We ran r²SCAN+D3(BJ) on scheelite-type thorium germanate and found that its calculated energy gap is 4.93 eV. We ran PBEsol on Sc6InN7 (R-3m) (-2% axial strain in the [11-20] direction) (remark: doubtful: the gap is so narrow that the bands may be crossed or inverted) and found that its calculated energy gap is 0.05 eV. When GaAlN2 (P3m1) is calculated with PW91, the calculated energy gap is 2.72 eV. We ran MS2 on a sheet of PbSnO2 (+0.5% uniaxial strain in its plane, at right angles to a shortest lattice vector) and found that its calculated energy gap is 2.58 eV. When Li2IrO3 (C2/m) (+2% uniaxial strain along [001]) is calculated with HSE06@PBE (remark: doubtful: the step to a band edge, which was taken from another method's bands, may not hold here), the calculated energy gap is 1.66 eV. When CdSnGe2O4 (Cm) is calculated with r²SCAN+rVV10, the calculated energy gap is 1.21 eV. We ran LDA on SnMgSe2 (P4mm) (3 GPa) and found that its calculated energy gap is 0.00 eV. We ran LDA on BaCuCoAs2 (F222) and found that its calculated energy gap is 0.00 eV. When Ca2Bi2Se5 (P-3m1) (at the lattice parameters of Pb2Bi2Se5) is calculated with rev-vdW-DF2, the calculated energy gap is 0.85 eV. When BaTiV2O8 (I-4m2) (1.5 GPa) is calculated with r²SCAN, the calculated energy gap is 1.79 eV. When InGaS2 (P-6m2) (+3% uniaxial strain along [0001], other dimensions held) is calculated with HSE06@PBE, the calculated energy gap is 1.98 eV. When WAs2O7 (P21/c) (+2.4% biaxial strain in the (010) plane) is calculated with HSE06@PBE, the calculated energy gap is 4.16 eV. When a sheet of WZrS4 (+1% uniaxial strain in its plane, at right angles to a shortest lattice vector) is calculated with r²SCAN, the calculated energy gap is 0.00 eV. We ran HSE06 on SnSiO4 (Cmmm) and found that its calculated energy gap is 4.00 eV. When ZrMoN2 (P-3m1) (at the lattice parameters of NbMoN2) is calculated with WC, the calculated energy gap is 0.00 eV. When TlBiS2 (R-3m) is measured, the band gap is 0.4 eV. We ran HSE06 on thallium bismuth sulfide (P63/mmc) and found that its calculated energy gap is 0.85 eV. When ZrSnS2Se2 (P-3m1) is calculated with r²SCAN, the calculated energy gap is 0.33 eV. When ScLuAl2O6 (I-42m) is calculated with r²SCAN, the calculated energy gap is 3.46 eV. When TiVSiGe (Pm) (+1.6% biaxial (010) strain at constant perpendicular cell length) is calculated with PBEsol, the calculated energy gap is 0.00 eV. We ran vdW-DF2 on LaBi3O8 (Cm) (ε_biax = +1.5% in the (100) plane) and found that its calculated energy gap is 0.74 eV. As measured, unstrained ZnSnO3 (R-3) has an optical gap of 3.7 eV (at an unstated temperature, by optical absorption). When ilmenite-type zinc metastannate (R-3) (ε_biax = +2% in the (0001) plane) is calculated with HSE06, the calculated energy gap is 2.94 eV. Experimentally, unstrained PbSnO3 (Fd-3m) has a band gap of 2.8 eV (powder, UV-vis diffuse reflectance). We ran PBE on PbSnO3 (Pm-3m) (on the lattice of PbTiO3) and found that its calculated energy gap is 2.21 eV. When GeZr2O6 (C2) is calculated with HSE06@PBE, the calculated energy gap is 6.16 eV. We ran HSE06 on Cd6S3SeTe2 (P3m1) and found that its calculated energy gap is 0.86 eV. In experiments on YPtSb (F-43m), the band gap is 0.16 eV (high-temperature resistivity). When half-Heusler yttrium platinum antimonide is calculated with GW (G0W0 from PBE), the calculated energy gap is 0.45 eV. We ran vdW-DF-C09 on La11Ni4In9 (Cmmm) (+1.12% shear, axes [001] and [010]) and found that its calculated energy gap is 0.00 eV. When YInGeMoS8 (I-4m2) is calculated with PBEsol, the calculated energy gap is 0.00 eV. When Fe2Pd (P-3m1) (at the lattice parameters of Fe2Ni) is calculated with LDA (VWN), the calculated energy gap is 0.00 eV. We ran HSE06@PBE on Zr2GeSiO8 (I-4) (ε_biax = +1.5% in the (110) plane) and found that its calculated energy gap is 5.89 eV. As measured, Mo2Se3Te (alloy, P63/mmc) has an optical gap of 1.42 eV (1 layer, photoluminescence peak). When Mo2Se3Te (P3m1) is calculated with GLLB-SC, the calculated energy gap is 0.94 eV. When Ta2CO (P-6m2) is calculated with BLYP, the calculated energy gap is 0.00 eV. We ran RPBE on Li2NaGa2 (I4/mmm) and found that its calculated energy gap is 0.00 eV.